## AuAlS2 (space group P2/c)
r²SCAN+rVV10 results
calculated VBM–CBM gap: 0.84 eV

## MnTi4Zr (010) surface (space group No. 12), 8.9 Å film
optPBE-vdW results
calculated VBM–CBM gap: 0.00 eV

## Cr6Ta7 (space group No. 166)
DFT-r2SCAN results
calculated VBM–CBM gap: 0.00 eV

## RbKSe5 (space group Cm), (010) surface, 21.0 Å film
DFT (LDA) results
calculated VBM–CBM gap: 0.81 eV

## SnPd5Te2 (space group No. 139), nanosheet, 2 layers
HISS results
calculated VBM–CBM gap: 0.00 eV

## RuNb2Si2 (100) surface (space group No. 127), 6.1 Å film
DFT-HSE06 results
calculated VBM–CBM gap: 0.00 eV

## U2N2Te (space group No. 139)
r²SCAN+SOC results
calculated VBM–CBM gap: 0.00 eV

## CaPd2Au4 (space group I4/mmm), (101) surface, 8.4 Å film
DFT-PBEsol results
calculated VBM–CBM gap: 0.00 eV

## PtRhNiAl3 (space group I4/mmm)
DFT-HSE06 results
calculated VBM–CBM gap: 0.00 eV

## HgAg2GeS2Se2 (space group No. 1)
DFT-HSE06 results
calculated VBM–CBM gap: 0.89 eV

## PtNbGe (11-20) surface (space group No. 187), 8.6 Å film
DFT-HSE06 results
calculated VBM–CBM gap: 0.00 eV
experiment: bulk PtNbGe (Pnma): band gap = 0 eV (metallic, no gap)

## PbKF2Br (100) surface (space group No. 63), 5.9 Å film
vdW-DF-cx results
calculated VBM–CBM gap: 3.69 eV

## Ag7PtPd (space group No. 174)
DFT (LDA) results
calculated VBM–CBM gap: 0.00 eV

## NiPt3Fe4 (110) surface (space group No. 123), 3.8 Å film
DFT-HSE06 results
calculated VBM–CBM gap: 0.00 eV

## Al3PdRh2Zr3 (space group No. 189)
MS-PBEl results
calculated VBM–CBM gap: 0.00 eV

## Zr2NbRh (space group P4/mmm)
DFT-HSE06 results
calculated VBM–CBM gap: 0.00 eV

## Ni2LaGeN (100) surface (space group No. 63), 5.5 Å film
DFT-HSE06 results
calculated VBM–CBM gap: 0.00 eV

## Ba2Pt3Zn6 (space group P-62m), (10-10) surface, 13.5 Å film
DFT-r2SCAN results
calculated VBM–CBM gap: 0.00 eV

## LaLi2NaP2 (11-20) surface (space group No. 164), 10.7 Å film
HISS results
calculated VBM–CBM gap: 1.80 eV

## InCuPtMg (space group No. 216)
DFT-HSE06 results
calculated VBM–CBM gap: 0.00 eV

## Cu2Mg2Ca, (010) slab, about 9 Å thick (on the ordered crystal's own axes), with Hg for the outermost Mg
DFT (LDA) results
calculated VBM–CBM gap: 0.00 eV

## NiCoMn2 (space group No. 119)
DFT-HSE06 results
calculated VBM–CBM gap: 0.00 eV

## RuRh5Al6 (space group Immm), (001) surface, 18.9 Å film
r²SCAN+D3(BJ)-ATM results
calculated VBM–CBM gap: 0.00 eV

## In4NiCa (110) surface (space group No. 63), 12.7 Å film
HISS results
calculated VBM–CBM gap: 0.00 eV